DFT results

At the MACE-MPA-0 (machine-learned potential) level, LiInHf$_{2}$O$_{6}$ (space group R3) (+1% uniaxial strain along [0001]) shows a strain-induced change in total energy of 0.573 meV/atom and a uniaxial stress σ (positive in tension) of 1.450 GPa.

At the GGA-PBEsol level, MgSnSTe (space group P4/mmm) shows a formation energy of -0.61 eV/atom.

At the PBE+D3(BJ) level, Al$_{3}$B$_{5}$As$_{8}$ (space group Pm) shows a mean first-shell distance ⟨R⟩ for the As site of 2.061 Å.

At the GGA-PBEsol level, Co$_{3}$Pd (space group P$\bar{3}$m1) (-1.5% uniaxial strain along [0001]) (remark: doubtful) shows a N(E) within ~0.4 eV of E$_{F}$ of 1.057 states/eV per atom and a spin polarisation of the electronic states near the Fermi level of -57.32 %.

According to GGA-PBE, W4S7Se (space group P3m1) (at 0.5 GPa) has a directionally averaged hole effective mass (harmonic mean) of 0.771 m0.

At the GGA-PBE level, an atomically thin sheet of BiInSeTe$_{2}$ shows a computed energy gap of 0.74 eV.

At the MACE-MPA-0+D3(BJ) (machine-learned potential) level, WSeTe (space group P$\bar{6}$m2) (+1.5% biaxial strain in the (0001) plane, other dimensions held) shows a strain-induced change in total energy of 5.752 meV/atom and a mean in-plane stress σ$_{∥}$ (positive = tensile) of 2.739 GPa.

According to PBE+D3(BJ), NaCl-type SnP has a N(E) within ~0.2 eV of E$_{F}$ of 0.313 states/eV per atom and a ⟨v$_{F}$⟩ of 14.08 10⁵ m/s.

According to r²SCAN, Ga$_{3}$Al$_{3}$As$_{2}$Sb$_{4}$ (space group Cm) (-0.8% biaxial strain in the (100) plane) has a V/N of 26.6 A^3/atom.

According to GGA-PBEsol, ThO$_{2}$ (space group Fm$\bar{3}$m) (remark: without LO-TO splitting) has a top zone-centre optical mode of 451 1/cm. In the lab, it shows a highest zone-centre phonon of 465.7 cm⁻¹ (Raman).

At the GGA-PBEsol level, rock-salt HoBi (remark: doubtful) shows a N(E) within ~0.2 eV of E$_{F}$ of 2.719 states/eV per atom and a ⟨v$_{F}$⟩ of 1.168 10⁵ m/s.

At the SCAN level, MnAuAl4 (space group I422) shows a net magnetic moment μ of 0.43 μ_B/atom.